* ZrNbTc2 (P4/mmm): DFT (r2SCAN) volume 16.8 Å³/atom
* BaPd6Al12 (R-3m): DFT (r2SCAN) volume 17.4 Å³/atom
* PaCa2Tl3S6 (C2/m): r2SCAN+rVV10 volume 26.2 Å³/atom
* Y2VRu3 (P63/mmc): DFT (r2SCAN) volume 17.6 Å³/atom
* HgLaCsCl6 (P-31c): r2SCAN+rVV10 volume 36.2 Å³/atom
* Ag3(AsF6)F2 (C222): r2SCAN+rVV10 volume 15.7 Å³/atom
* ZnTi3CN (P-3m1): DFT (r2SCAN) volume 12.2 Å³/atom
* CsYCdSe3 (Cmcm): r2SCAN+rVV10 volume 31.1 Å³/atom; vs expt.: volume 30.91 Å³/atom (153 K, diffraction)